Q: What does r2SCAN+rVV10 give for ZrCu2Zn intermetallic in Fm-3m?
A: The energy of formation is -0.25 eV per atom.

Task: estimate the PBEsol result for AlB2-type titanium diboride (+2.4% uniaxial strain along [1-100]).
Answer: density of states within about 0.2 eV of the Fermi level 0.122 states/eV per atom, Drude plasma energy (mean over directions) 3.407 eV, resistivity times mean free path, ρλ (mean over directions) 25.12 10⁻¹⁶ Ω m², energy relative to the unstrained cell 9.397 meV/atom and uniaxial stress, positive in tension 14.76 GPa

In the lab, ZrN (Fm-3m) shows a volume of 11.99 Å³/atom (diffraction).
Q: What does PBE give for rocksalt zirconium(III) nitride in Fm-3m?
A: The volume is 12.2 Å³ per atom.

Task: estimate the LDA result for MgZnSe2 in P3m1.
Answer: elastic Debye temperature 252.5 K

When InTe (I4/mcm) at ambient pressure is measured, the band gap is 0.22 eV (polycrystal, optical absorption).
Q: What does r2SCAN give for InTe in Fm-3m (at 6 GPa)?
A: The calculated band gap is 0.00 eV.

Q: What does TPSS give for Zr2InN in P63/mmc?
A: The density of states within about 0.2 eV of the Fermi level is 0.413 states/eV per atom.

Task: estimate the PBEsol result for Li2CuSb (lithium copper antimonide) in F-43m.
Answer: energy of formation -0.43 eV per atom

Task: estimate the MACE-MPA-0+D3(BJ) (machine-learned potential) result for 2H-stannic sulfide (-0.75% biaxial strain in the (0001) plane).
Answer: energy relative to the unstrained cell 1.417 meV/atom and mean in-plane stress, positive in tension -1.396 GPa